Calculated properties

At the optB88-vdW level, W2Mo2S3Te5 (Pm) (uniaxially strained by +1.5% along [100], zero transverse strain) shows a calculated band gap of 0.41 eV.
At the MACE-MPA-0 (machine-learned potential) level, MgCu3O4 (P3m1) shows a bulk modulus of 127 GPa.
According to PBE+U, RbCrGeO4 (P6_3) has a lattice constant a of 5.465 Å and a lattice constant c of 9.843 Å.
According to HSE06@PBE, Ag2AlGaSe4 (I-4) has a calculated band gap of 1.78 eV.
According to DFT (PBE), IrCo2NiSi8 (R3m) has a formation energy of -0.45 eV per atom.
At the PET-OMAD-S+D3(BJ) (machine-learned potential) level, Al4Te2SeS (P3m1) shows a lowest optical phonon at the zone centre (negative if imaginary) of 33.62 cm⁻¹.
According to DFT-LDA, Sn5GeSi4 (Imm2) has a shear modulus (Hill average) of 38.91 GPa, a Young's modulus (Hill average) of 96.83 GPa, a Poisson's ratio (Hill average) of 0.244, a Vickers hardness (empirical estimate) of 5.876 GPa and a longitudinal speed of sound in a polycrystal of 4.858 km/s.
According to PBE+U, Mg2GdPt9 (P4/mbm) has a volume of 17.8 Å³ per atom.
At the PET-MAD-S 1.6 (machine-learned potential) level, Sn7Si (Cm) (biaxially strained by -1.5% in the (001) plane) shows an energy relative to the unstrained cell of 3.695 meV/atom and a mean in-plane stress, positive in tension of -1.211 GPa.
According to r2SCAN+rVV10, cubic ZrO2 has a volume of 10.9 Å³ per atom. Experimentally, ZrO2 (Fm-3m) has a volume of 11.34 Å³/atom (diffraction).
At the DFT (PBE) level, SrHg2Si2 (Imm2) shows a longest distance from Si to its first shell of neighbours of 2.767 Å.
At the PBE+D3(BJ) level, Hf2S2SeTe (P3m1) (biaxially strained by +1.2% in the (0001) plane) shows a volume of 24.3 Å³ per atom.
At the rev-vdW-DF2 level, FeNiCl4 (C2/m) shows a lattice constant a of 11.63 Å, a lattice constant b of 3.469 Å, a lattice constant c of 6.057 Å, a density of 3.539 g/cm³, a mean distance to the nearest neighbour of 2.407 Å and a β of the conventional cell of 100.2 °.
At the DFT (PBEsol) level, CdAs2O6 (P-31m) shows a formation energy of -1.20 eV per atom.
At the r2SCAN+rVV10 level, Nb2WMoSe8 (Imm2) shows a density of states within about 0.4 eV of the Fermi level of 0.402 states/eV per atom.
At the DFT-LDA level, Bi3AlO6 (R3) shows a mean electron effective mass of 1.22 electron masses.
According to SCAN, PtSeTe (P3m1) (+2.4% uniaxial deformation along [11-20]) has a density of states within about 0.2 eV of the Fermi level of 0.278 states/eV per atom.
According to DFT (PBE), Sc5InN6 (Cmmm) (biaxially strained by +1% in the (100) plane) has a volume of 12.0 Å³ per atom.
At the SevenNet-0 (machine-learned potential) level, In2HfTaSi2 (P-3m1) shows a volume of 19.0 Å³ per atom.
At the GFN1-xTB (tight binding) level, SnSi7Ge8 (Cm) (biaxially strained by -1.2% in the (100) plane) (remark: doubtful: the gap is so narrow that the bands may be inverted) shows a mean electron effective mass of 0.29 electron masses.
At the r2SCAN meta-GGA level, Ta2RuFe (P4/mmm) (remark: doubtful: it includes the strain energy of another functional's geometry) shows a formation energy of -0.25 eV per atom.
According to rev-vdW-DF2, SnTe (Pnma) has a volume of 32.1 Å³ per atom. In the lab, SnTe (Fm-3m) shows a volume of 31.11 Å³/atom (diffraction).
According to DFT (PBEsol), MnTe (Cmcm) (+2.4% uniaxial strain along [010], other dimensions held) has a density of states within about 0.4 eV of the Fermi level of 0.654 states/eV per atom, a largest spin moment on one atom of 3.478 μB, an energy relative to the unstrained cell of 2.426 meV/atom and a uniaxial stress, positive in tension of 2.149 GPa. In experiments on unstrained MnTe (NiAs type, P63/mmc), the ordered moment is 5 μB (for Mn).
According to revPBE, WP (P-6m2) has a density of states within about 0.2 eV of the Fermi level of 0.405 states/eV per atom and a mean Fermi velocity of 6.507 10⁵ m/s.